When chalcopyrite BeSiN2 is calculated with PET-OMAD-S (machine-learned potential), the volume is 8.3 Å³ per atom. Measurements on BeSiN2 (Pna21) find a volume of 8.36 Å³/atom (diffraction).
When InCuAl2O4 (space group P-6m2) (uniaxial [11-20] strain of -2.25%) is calculated with PET-MAD-S 1.6 (machine-learned potential), the lowest optical phonon at the zone centre (negative if imaginary) is 63.70 cm⁻¹.
When In2Al4N3As3 (space group P3m1) is calculated with r2SCAN, the lattice constant a is 3.667 Å, the lattice constant c is 18.31 Å, the density is 4.705 g/cm³ and the mean distance to the nearest neighbour is 2.137 Å.
We ran HSE06 on Ca4H6BrCl (space group C2/m) (uniaxial [010] strain of +3%) and found that its longest distance from Cl to its first shell of neighbours is 3.342 Å and its mean transverse strain is -0.741 %.
When TlGaF6 (space group R-3) is calculated with SevenNet-0 (machine-learned potential), the shear modulus (Hill average) is 21.46 GPa, the Young's modulus (Hill average) is 50.20 GPa, the elastic constant C11 is 48.50 GPa, the elastic constant C12 is -0.75 GPa, the elastic constant C13 is 21.97 GPa and the elastic constant C33 is 58.18 GPa.
We ran SevenNet-0 (machine-learned potential) on Mo3Pt5 (space group Pbam) and found that its bulk modulus is 250 GPa.
When Zr3TiO8 (space group P-43m) (-1.2% biaxial strain in the (001) plane) is calculated with HSE06 (remark: doubtful), the hole mass (harmonic mean over directions) is 2.439 m_e.
When Na2InH5 (space group P4/mmm) is calculated with PBEsol, the lowest optical phonon at the zone centre (negative if imaginary) is -450.1 cm⁻¹.
We ran PET-OMAD-S (machine-learned potential) on Mg3YTe4 (space group Cmmm) and found that its energy of formation is -0.98 eV per atom.
When Ca2Pb (space group Pnma) is calculated with LAK (remark: doubtful: it includes the strain energy of another functional's geometry), the energy of formation is -0.57 eV per atom. In experiments on it, the formation enthalpy is -51.5 kcal/mol (298 K).
When Pt2MoTeSe5 (space group Cm) is calculated with PBEsol, the density is 8.800 g/cm³, the mean distance to the nearest neighbour is 2.481 Å, the lattice constant a is 6.179 Å, the lattice constant b is 11.22 Å, the lattice constant c is 5.502 Å and the β of the conventional cell is 93.43 °.
When double perovskite Ba2LuRuO6 (P-1 starting geometry) is calculated with rSCAN (remark: not the ground state), the net moment is 0.30 μB per atom.
When GaAl4N5 (space group Imm2) is calculated with LDA (remark: doubtful), the mean electron mass is 0.37 electron masses.
When KB6 (space group Pm-3m) is calculated with PET-OMAD-S (machine-learned potential), the bulk modulus is 118 GPa.
We ran HSE06+D3(BJ) on C4HClN2S2 (space group P21/c) (at 1.5 GPa) (remark: without LO-TO splitting) and found that its top optical phonon is 3203 cm⁻¹.
When Pb2CdSnTe4 (space group Cccm) is calculated with r2SCAN, the volume is 32.5 Å³ per atom.
We ran HSE06 on La2ScInO6 (space group P2_1/c) (pressurized to 3 GPa) and found that its theoretical smallest direct gap is 5.391 eV.
We ran LDA on Hg3ZnSTeSe2 (space group Amm2) and found that its volume is 26.7 Å³ per atom.
We ran SCAN on W2MoSe4Te2 (space group P3m1) (biaxially strained by +0.75% in the (0001) plane) and found that its hole mass (harmonic mean over directions) is 0.778 m_e.
When Cs2InBr5 (space group P4/mmm) (with the lattice vectors of Cs2InCl5) is calculated with r2SCAN (remark: doubtful), the hole mass (harmonic mean over directions) is 1.004 m_e.
When Al2SnTe (space group I-42d) is calculated with SevenNet-0 (machine-learned potential), the volume is 31.2 Å³ per atom.
We ran SCAN0 on BaMgF4 (space group Cmcm) (uniaxial [010] strain of +2%) and found that its theoretical smallest direct gap is 10.35 eV. Experiment gives unstrained BaMgF4 (Cmc21) an optical gap of 9.5 eV (absorption onset from transmission and excitation spectra).
We ran mBJ on InGaAl2BAs5 (space group Cm) and found that its theoretical band gap is 1.07 eV.
When MgTiCl6 (space group P3) is calculated with MS2 (remark: doubtful: it includes the strain energy of another functional's geometry), the energy of formation is -1.67 eV per atom.
When CaCu3Si2 (space group C2/m) is calculated with SevenNet-0 (machine-learned potential) (remark: without LO-TO splitting), the top optical phonon is 451 cm⁻¹.
We ran PET-OMAD-S (machine-learned potential) on Sr4GeSeCl2 (space group P2/m) (remark: without LO-TO splitting) and found that its top optical phonon is 178 cm⁻¹.
When GeSn8C3 (space group P3m1) is calculated with r2SCAN, the energy of formation is 0.61 eV per atom.
When LaLuO3 (space group P3m1) (uniaxial [11-20] strain of +0.75%) is calculated with PBEsol (remark: without LO-TO splitting), the top optical phonon is 517 cm⁻¹.
We ran MACE-MPA-0 (machine-learned potential) on HfTa4Mo (space group Amm2) (remark: without LO-TO splitting) and found that its top optical phonon is 162 cm⁻¹.
We ran r2SCAN on LuCuO3 (space group Pbcm) ([010], [001] shear strain component = +1.5%) (remark: doubtful) and found that its mean electron mass is 3.38 electron masses.
When Mo2Cr3C2 (space group C2/m) is calculated with r2SCAN, the volume is 10.4 Å³ per atom.
When In6Se3S2 (space group R-3m) is calculated with PET-OMat-S (machine-learned potential) (remark: without LO-TO splitting), the top optical phonon is 199 cm⁻¹.